Crystal & Space group & System & Theory & Remark & Result & observed \\
\hline
Co$_{2}$MoV & Fm$\bar{3}$m, cubic & - & PBE & metallic, and in good metals electrons carry most of the heat & Debye sound velocity 2.56 km/s; maximum sound velocity over all directions 6.55 km/s; minimum sound velocity over all directions 1.23 km/s; polycrystalline specific acoustic impedance ρv_L 49.0 MRayl; minimum lattice thermal conductivity at 300 K (Cahill model) 0.93 W m⁻¹ K⁻¹ & - \\
CrMgN$_{2}$ & I$\bar{4}$2d, tetragonal & - & r²SCAN+rVV10 & - & largest site-resolved magnetic moment 1.67 Bohr magnetons; spontaneous magnetization 0.50 T; abs((N_↑ − N_↓)/(N_↑ + N_↓)) at E$_{F}$ 96 %; energetic preference for ferromagnetism over the lowest-lying alternative ordering 41.3 meV per magnetic atom & - \\
LiKGeF$_{6}$ & P$\bar{3}$1c, trigonal & - & HSEsol & - & theoretical bandgap energy 9.0 eV & - \\
hexagonal FeSe & P63/mmc & - & r2SCAN & - & volume per atom 18 Å³ per atom & volume = 17.02 Å³/atom (diffraction) \\
TaWB2 & Amm2 & - & PBE & - & E$_{f}$ -0.6 eV/atom & - \\
L11 CuPt & R$\bar{3}$m, rhombohedral & - & PBE & - & rigidity modulus 75 GPa; Young's modulus 200 GPa & - \\
CdS$_{2}$O$_{7}$ & C2, monoclinic & - & r2SCAN & - & electronic dielectric permittivity ε$_{el}$ (r2SCAN meta-GGA) 2.50 & - \\
Be$_{5}$SiAs$_{2}$ & I$\bar{4}$m2, tetragonal & - & r2SCAN & - & E$_{f}$ 0.0 eV/atom & - \\
CrScNaF$_{6}$ & Pc, monoclinic & - & r²SCAN+U & the magnetic order is undecided & total magnetic moment per atom 0.4 μ_B/atom & - \\
Mn$_{3}$Ni$_{2}$O$_{8}$ & C2/m, monoclinic & transition: Curie & r²SCAN+U fit to orders, Monte Carlo & - & T$_{C}$ from J$_{ij}$ fitted to energies of spin configurations 201 K & - \\
MnFeSiO5 & C2/c & - & a learned potential, which relaxed it where DFT didn't & - & volume after relaxation with a machine-learning potential only 11.03 Å³ per atom; formation energy ΔE$_{f}$ predicted by a machine-learned interatomic potential (MLIP) for its own relaxed structure -2.315 eV/atom; energy above hull (E$_{hull}$) from relaxation with only a machine learning interatomic potential 69 meV/atom & - \\
AlBe$_{4}$LiN$_{4}$ & C2/c, monoclinic & - & r2SCAN & - & volume per atom 7 Å³ per atom & - \\